First-principles data

With r2SCAN+rVV10, we obtain for I3 In2 Tl1 [P21/m] a ΔEf of -0.59 eV per atom.
With r²SCAN, we obtain for N6 Sr5 Ti2 [P-1] a ΔEf of -1.30 eV per atom.
Calculations on Cr3 Cu2 S8 Ta1 [R-3m] with r²SCAN yield a ΔEf of -0.98 eV per atom.
Calculations on zinc-blende cadmium monosulfide [F-43m] with r2SCANh yield a ΔEf of -0.84 eV per atom. As measured, CdS (F-43m) has a formation enthalpy of -148 kJ/mol (give or take 0.022, at 298 K, by oxide melt solution calorimetry).
With r2SCAN+rVV10, we obtain for CsIr2In9 [P6/mmm] a ΔEf of -0.31 eV per atom.
With r2SCAN+rVV10, we obtain for Ge1 O6 Te1 Zn1 [P42nm] a ΔEf of -1.51 eV per atom.
Calculations on Gd3 In5 O12 [Ia-3d] with r²SCAN yield a ΔEf of -2.47 eV per atom.
With r²SCAN, we obtain for Bi15InV16O64 [I-4m2] a ΔEf of -2.12 eV per atom.
Calculations on VNi15Sn4 [P4/mmm] with r²SCAN yield a ΔEf of -0.15 eV per atom.
Calculations on Mg2 Mn1 O6 W1 [R3] with r²SCAN yield a ΔEf of -2.56 eV per atom.
With r²SCAN, we obtain for infinite-layer CaCuO2 a ΔEf of -2.00 eV per atom.
Calculations on O24 Sb1 Sc7 Y8 [P1] (no spin) with r2SCAN0 yield a ΔEf of -3.71 eV per atom.
With r²SCAN, we obtain for Al6 Ge1 W1 [Pm-3] a ΔEf of -0.08 eV per atom.
Calculations on Ca4 O32 Ta1 V8 Zr3 [I-42m] with r²SCAN yield a ΔEf of -3.00 eV per atom.
With r²SCAN, we obtain for As16 In8 Mg4 Pd1 Sn3 [I-4m2] a ΔEf of -0.34 eV per atom.
Calculations on Ba1 Mg6 Zn4 [P-6m2] with r²SCAN yield a ΔEf of -0.14 eV per atom.
With r²SCAN, we obtain for Mg2 Na2 O3 [P21/c] a ΔEf of -2.23 eV per atom.
With r²SCAN, we obtain for Sc3AgN [I4/mcm] a ΔEf of -1.02 eV per atom.
Calculations on Ag1 As1 P1 Pr1 [Pnma] with r2SCAN+rVV10 yield a ΔEf of -0.87 eV per atom.
Calculations on In4 Li1 Pd1 [I4/mcm] with r2SCAN+rVV10 yield a ΔEf of -0.35 eV per atom.
With r²SCAN, we obtain for Fe1 Ge1 Ta1 [Pnma] a ΔEf of -0.28 eV per atom.
With r²SCAN, we obtain for Cu1 Ga2 Li2 [R-3m] a ΔEf of -0.27 eV per atom.
With r2SCAN+rVV10, we obtain for Ag2 Ge1 Se1 Te2 [Imm2] a ΔEf of -0.07 eV per atom.
With r²SCAN, we obtain for Eu1 F5 Rb2 [Pnma] a ΔEf of -3.50 eV per atom.